DFT results

According to PBEsol+DMFT, FeSi (P2<sub>1</sub>/c) (-0.8% uniaxial strain along [100]) has a theoretical E<sub>g</sub> of 0.00 eV. Experiment gives unstrained FeSi (cubic B20, P213) a band gap of 0.07 eV (single crystal, 10 K, infrared reflectivity with Kramers-Kronig analysis).
According to GGA-PBEsol, Hf<sub>5</sub>AlRh<sub>4</sub> (P4/mmm) (at 3 GPa) has a theoretical E<sub>g</sub> of 0.00 eV.
At the HSE level, PuRh<sub>2</sub>Si<sub>2</sub> (I4/mmm) (+3% biaxial strain in the (100) plane) (remark: not the ground state) shows a theoretical E<sub>g</sub> of 0.00 eV.
At the HSE level, Sc<sub>3</sub>Pd<sub>4</sub>Zn<sub>2</sub> (C2/m) shows a theoretical E<sub>g</sub> of 0.00 eV.
According to PBEsol+DMFT, Mn<sub>2</sub>Ga<sub>2</sub>Si (P-3m1) has a theoretical E<sub>g</sub> of 0.00 eV.
At the r2SCAN-L level, KInMo<sub>2</sub>O<sub>8</sub> (P-3m1) (on the lattice of RbInMo2O8) shows a theoretical E<sub>g</sub> of 4.33 eV.
At the DD-PBE0 level, In2Si2O7 (C2/m) (+1.6% uniaxial strain along [001]) shows a theoretical E<sub>g</sub> of 5.94 eV.
At the SCAN+rVV10 level, NaP<sub>3</sub>O<sub>8</sub> (C2/m) shows a theoretical E<sub>g</sub> of 5.44 eV.
At the r²SCAN level, ordered CdS<sub>0.5</sub>Te<sub>0.5</sub> (I-42d) shows a theoretical E<sub>g</sub> of 1.17 eV.
At the HSE level, Sn<sub>3</sub>S<sub>5</sub>Te (P3m1) shows a theoretical E<sub>g</sub> of 0.00 eV.
According to BEEF-vdW, LiMnSbO (Pmma) has a theoretical E<sub>g</sub> of 0.00 eV.
At the M06-HF level, PtSiS (Pca2<sub>1</sub>) shows a theoretical E<sub>g</sub> of 5.89 eV.
At the PBEsol+DMFT level, PdCu2F5 (C2/m) shows a theoretical E<sub>g</sub> of 0.00 eV.
According to HSE, Co3N (P6322) (-0.5% biaxial strain in the (11-20) plane) has a theoretical E<sub>g</sub> of 0.00 eV.
According to vdW-DF-C09, CaBe2Ge2-type YIr<sub>2</sub>Si<sub>2</sub> (+1.2% uniaxial strain along [001]) has a theoretical E<sub>g</sub> of 0.00 eV. In experiments on unstrained YIr2Si2 (P4/nmm), the band gap is 0 eV (a metal, no gap).
At the HSE06+D3 level, HfS<sub>3</sub> (P2<sub>1</sub>/m) (+1.5% uniaxial strain along [100]) shows a theoretical E<sub>g</sub> of 1.90 eV. Measurements on unstrained HfS3 (monoclinic P2_1/m, P21/m) find a band gap of 2.45 eV (single crystal, UV-VIS absorption).
At the HSE level, CaGeBr<sub>6</sub> (Fm-3m) (on the lattice of SrGeBr6) shows a theoretical E<sub>g</sub> of 0.89 eV.
At the HSE level, Ca<sub>4</sub>La<sub>4</sub>Sb<sub>3</sub>As (Amm2) (on the lattice of Ba4La4Sb3As) shows a theoretical E<sub>g</sub> of 0.00 eV.
According to GGA-PBEsol, Ni6ZnIn (P-6m2) (no spin) has a theoretical E<sub>g</sub> of 0.00 eV.
According to GW (G0W0 from r2SCAN), Cd3Hg2S5 (Imm2) has a theoretical E<sub>g</sub> of 1.12 eV.
According to rVV10+SOC, C54 TiGe<sub>2</sub> (+1% biaxial strain in the (010) plane) has a theoretical E<sub>g</sub> of 0.00 eV. As measured, unstrained TiGe2 (Fddd) has a band gap of 0 eV (metallic, no gap).
At the WC level, ZrWNbC<sub>3</sub> (P3m1) shows a theoretical E<sub>g</sub> of 0.00 eV.
According to r²SCAN, Ta<sub>2</sub>NbIr<sub>3</sub>Ga<sub>3</sub> (Ama2) has a theoretical E<sub>g</sub> of 0.00 eV.
At the r²SCAN level, Fe<sub>5</sub>Co<sub>6</sub>Ga (Cmmm) (+2.25% shear strain between [001] and [010]) shows a theoretical E<sub>g</sub> of 0.00 eV.
According to PBEsol+D3, CSe<sub>2</sub> (Cmce) (at 3 GPa) has a theoretical E<sub>g</sub> of 1.20 eV.
At the HSE level, Ge4SiC3 (Pmm2) (at 2 GPa) shows a theoretical E<sub>g</sub> of 0.49 eV.
According to HSE, SnO (Pnma) (on the lattice of PbO) has a theoretical E<sub>g</sub> of 1.95 eV. When unstrained SnO (P4/nmm) is measured, the band gap is 0.7 eV.
At the r²SCAN level, BaPbHgO<sub>2</sub>Cl<sub>2</sub> (Cm) shows a theoretical E<sub>g</sub> of 3.22 eV.
At the r²SCAN level, BaVAsO<sub>6</sub> (P312) shows a theoretical E<sub>g</sub> of 1.77 eV.
At the HSE level, LaMnO<sub>3</sub> (Imma) shows a theoretical E<sub>g</sub> of 0.00 eV. In the lab, LaMnO3 (orthorhombic perovskite, Pnma) shows a band gap of 1.3 eV.
According to rVV10, C<sub>8</sub>H<sub>10</sub>P<sub>2</sub> (P2<sub>1</sub>/c) has a theoretical E<sub>g</sub> of 3.23 eV.
At the HSE level, K<sub>2</sub>TaNbO<sub>6</sub> (Cm) (-1% uniaxial strain along [001]) shows a theoretical E<sub>g</sub> of 3.50 eV. Experiment gives unstrained KTa0.5Nb0.5O3 (alloy) a band gap of 3.6 eV.